DFT results

tetragonal InScB2N4 in I-42m | PBEsol | V/N 10 Å3/atom
rhombohedral GaGePb in R-3m | HSE06 | V/N 28 Å3/atom
tetragonal ordered BeS0.5Se0.5 in I-42d | PBEsol | static k value 8
trigonal NiCu3In2 in P-3m1, (10-10) biaxial strain, ε = -1.2% | HSE06 | V/N 14 Å3/atom
NbPd2Pt in P4/mmm | MACE-MPA-0 (machine-learned potential) | polycrystalline shear modulus in the Voigt-Reuss-Hill approximation 74.95 GPa | Young's modulus E in the Hill approximation 198.1 GPa | second-order elastic constant C11 292.6 GPa | second-order elastic constant C12 156.2 GPa | second-order elastic constant C13 139.0 GPa | second-order elastic constant C33 230.6 GPa
AlAsO4 in I-4 | HSE06 | V/N 17 Å3/atom [experiment: AlAsO4 (P3121): volume = 13.68 Å³/atom (diffraction)]
orthorhombic TiZrGe2Si2 in F222 | r2SCAN | e-ph coupling constant 0.389 | electron mean free path at 300 K 9.165 nm
cubic Ni3Pb in Pm-3m, at the lattice parameters of Pt3Pb | HSE06 | softest optical mode frequency at q = 0 (negative if unstable) 27.14 cm^-1
hexagonal LiSr2AgP2 in P-6m2 | MACE-MPA-0 (machine-learned potential) | E_f -0.9 eV atom⁻¹
rhombohedral InAlS3 in R3m, +2.25% (0001) biaxial strain, out-of-plane dimension fixed | M08-SO | calculated E_gap 4.9 eV
trigonal Zr3SSe5 in P3m1, under 1 GPa | PET-OMAD-S+D3(BJ) (machine-learned potential) (remark: without LO-TO splitting) | maximum zone-center phonon frequency (no LO-TO splitting) 332 cm^-1
tetragonal Ti2AlSb3 in P-4m2 | MACE-MPA-0 (machine-learned potential) | bulk elastic modulus 90 GPa